Computed values

With OFR2, we obtain for Li substituting for Zn in LaZnSi (P-6m2) (1 in 8) a mean density of states in a window of roughly ±0.4 eV centred on E$_F$ of 0.627 states/eV per atom. With PBEsol, we obtain for YHfIr$_2$ (P4/mmm, no. 123) a bulk modulus B of 172 GPa. With HSE12s, we obtain for AuCu$_3$Al$_2$ (I4$_1$/amd, no. 141) a mean density of states in a window of roughly ±0.4 eV centred on E$_F$ of 0.194 states/eV per atom. Calculations on the (010) surface of Bi2S2Se (Immm) (5.5 Å film) with HSE06 yield an average nearest-neighbour interatomic distance of 2.618 Å, a vertical distance between the film's topmost and bottommost nuclei of 2.752 Å and a min. internuclear distance of 2.535 Å. In experiments on BaNi2As2O8 (R-3), the ordered moment is 2 μB (for Ni, 4.2 K, neutron diffraction). With HSE06, we obtain for BaNi$_2$As$_2$O$_8$ (R$\bar{3}$, no. 148) a calculated largest energy gap near the Fermi level of 4.680 eV, a calculated energy separation between the highest filled and lowest empty states of 4.680 eV and a largest local magnetic moment (spin contribution) of 1.753 μB. Calculations on the (100) surface of UCu2Si2 (I4/mmm) (3.9 Å film) with r2SCAN (remark: doubtful: the cell isn't fully relaxed) yield a magnetic moment per atom of 0.61 μ_B/atom. With rev-vdW-DF2, we obtain for a film, in (0001) orientation, of Cu$_2$Sn$_3$ (ca. 8 Å thick, outermost copper exchanged for gold) a workfunction of 4.56 eV. Calculations on purple plague (AuAl$_2$) (Fm$\bar{3}$m, no. 225) with PBEsol yield a mean density of states in a window of roughly ±0.4 eV centred on E$_F$ of 0.296 states/eV per atom.